Calculated properties

Formula  Space group  Case  Functional  Remark  Result  measured
Sc4AlGaN6  P4/nmm  biaxial ε_∥ = +1.5%, (100) plane  PBEsol  -  unit-cell edge length c 26.52 Å; crystallographic density D_x 4.622 g/cm^3; average nearest-neighbor distance 2.152 Å; shortest Sc–X distance (X in the first shell) 2.130 Å; distance from scandium to the furthest atom in its first coordination sphere 2.351 Å; strain perpendicular to the (100) plane -0.653 %  -
Sb  Pm-3m  -  PBE+D3(BJ)  -  DOS near E_F (about ±0.4 eV) 0.485 states/eV per atom  -
B1 LaTe  -  -  PBEsol  -  cell volume per atom 33 Å^3/atom  volume = 32.91 Å³/atom (diffraction)
Cs2InBiBrCl5  I4mm  -2.25% [001] uniaxial strain, lateral dimensions fixed  PBE  -  average nearest-neighbor distance 2.982 Å; shortest Bi–X distance (X in the first shell) 2.723 Å; distance from bismuth to the furthest atom in its first coordination sphere 2.864 Å  -
Ta2VN3  P3  -  MACE-MPA-0 (machine-learned potential)  -  wavenumber of the lowest-lying optical phonon at the Brillouin zone centre (negative if imaginary) 91.93 cm⁻¹  -
CsRbSnI6  F-43m  -  PET-OMat-S (machine-learned potential)  without LO-TO splitting  highest Γ-point phonon frequency 150 cm⁻¹  -
CuPt-ordered InP0.5As0.5  -  at 1 GPa  LDA  doubtful: the gap is so narrow that the bands may be crossed or inverted  calculated E_g (direct) 0.134 eV  -
SnSi5  P3m1  biaxial ε_∥ = -1%, (0001) plane  LDA  -  strain-induced change in total energy 2.510 meV per atom; average in-plane stress (tensile positive) -1.874 GPa  -
ordered Mg0.5Zn0.5O  P3m1  at 3 GPa  PBEsol  -  wavenumber of the lowest-lying optical phonon at the Brillouin zone centre (negative if imaginary) 130.5 cm⁻¹; mean high-frequency relative permittivity 3.771  -
MgSiN2  R3m  -  PBE  without LO-TO splitting  highest Γ-point phonon frequency 1031 cm⁻¹  MgSiN2 (wurtzite-derived orthorhombic, Pna21): highest zone-centre phonon = 1026 cm⁻¹ (powder, Raman)
Ti2ZrMoC4  P2/m  -  r2SCAN  -  cell volume per atom 11 Å^3/atom  -
In3P2Sb  Imm2  -  PET-OMat-S (machine-learned potential)  -  formation energy per atom -0.2 eV per atom  -
InAl4P3As2  R3m  biaxial ε_∥ = +2.4%, (0001) plane  PBE  doubtful  electron band mass 0.14 m_0  -
K2Sn2PSb  P3m1  -  PW91  doubtful: it includes the strain energy of another functional's geometry  formation energy per atom -0.3 eV per atom  -
HfZrTi2O8  P422  under uniaxial strain of -1.5% in the [110] direction  r2SCAN  -  average transverse strain 0.535 %  -
Pt2Ag2AlAs  P4mm  biaxial ε_∥ = +1%, (100) plane  revPBE  -  DOS near E_F (about ±0.2 eV) 0.542 states/eV per atom  -